{"compound": "AlBNP", "space_group": "P-6m2, no. 187", "method": "PBEsol+D3", "calculated bandgap [eV]": 0.7}
{"compound": "AlSe4Ta", "space_group": "P2/m, no. 10", "method": "MACE-MPA-0 (machine-learned potential)", "remark": "doubtful: it includes the strain energy of another functional's geometry", "heat of formation [eV/atom]": -0.7}
{"compound": "CGeSi2", "space_group": "Cm, no. 8", "method": "CHGNet 0.3.0 (machine-learned potential)", "remark": "doubtful: it relaxed to a cell whose proportions differ from the given one's by over 8%", "atomic volume [Å³ per atom]": 15}
{"compound": "AsInS2Te", "space_group": "Imm2", "method": "r2SCAN+SOC", "remark": "doubtful: it includes the strain energy of another functional's geometry", "heat of formation [eV/atom]": -0.2}
{"compound": "ordered Ge0.25Si0.75", "space_group": "P3m1, no. 156", "system": "+3% (0001) biaxial strain, out-of-plane dimension fixed", "method": "PBE", "remark": "without LO-TO splitting", "ω_max(Γ) [1/cm]": 451, "observed": "Ge0.25Si0.75 (diamond-type random alloy, Fd-3m): highest zone-centre phonon = 502 cm⁻¹ (film, 300 K, Raman scattering)"}
{"compound": "CoCu2Ni", "space_group": "Cmmm, no. 65", "method": "LDA", "remark": "doubtful: it includes the strain energy of another functional's geometry", "heat of formation [eV/atom]": 0.2}
{"compound": "tetragonal H2Ti", "system": "-0.5% biaxial strain parallel to (110)", "method": "revPBE", "calculated bandgap [eV]": 0.0, "observed": "unstrained H2Ti (Fm-3m): band gap = 0 eV (metallic, no gap)"}
{"compound": "Cu2Pt", "space_group": "P-3m1, no. 164", "system": "+1.5% biaxial strain parallel to (0001)", "method": "PBE", "D(E) averaged from about 0.2 eV below to about 0.2 eV above E_F [states/eV per atom]": 0.387, "mean Fermi speed [10⁵ m/s]": 7.837, "strain energy [meV atom⁻¹]": 5.883, "mean in-plane stress σ_∥ (positive = tensile) [GPa]": 4.495}
{"compound": "Sn2Re2SeTe7", "space_group": "P3m1", "method": "HSEsol", "remark": "doubtful", "magnetization M [μ_B/atom]": 0.1}
{"compound": "InN4Sc2Y", "space_group": "Cmmm, no. 65", "method": "PBE", "remark": "doubtful", "orientationally averaged effective hole mass (harmonic average) [m_0]": 0.423}
{"compound": "Co2NiSi6", "space_group": "P-3m1, no. 164", "method": "PBEsol", "remark": "without LO-TO splitting", "ω_max(Γ) [1/cm]": 412}
{"compound": "K2O6SbTa", "space_group": "P4/mmm, no. 123", "system": "+3% strain along the [110] axis, no transverse cell relaxation", "method": "r2SCAN", "electron band mass [m_0]": 0.24}
{"compound": "Ag4AsH", "space_group": "R-3m, no. 166", "system": "cell parameters taken from Ag4AsF", "method": "MS2", "calculated bandgap [eV]": 0.0}
{"compound": "HgZn3S2Se2", "space_group": "P3m1", "method": "MACE-MPA-0 (machine-learned potential)", "heat of formation [eV/atom]": -0.6}
{"compound": "zinc-blende CdTe", "space_group": "F-43m, no. 216", "system": "+3% (111) biaxial strain, out-of-plane dimension fixed", "method": "HSE06", "calculated bandgap [eV]": 1.1, "observed": "unstrained CdTe (cubic, F-43m): band gap = 1.45 eV"}
{"compound": "2H-CSi", "space_group": "P6_3mc, no. 186", "method": "GW (G₀W₀@PBE)", "calculated minimum direct energy gap [eV]": 4.968, "observed": "CSi (3C, F-43m): smallest direct gap = 6.0 eV (298 K)"}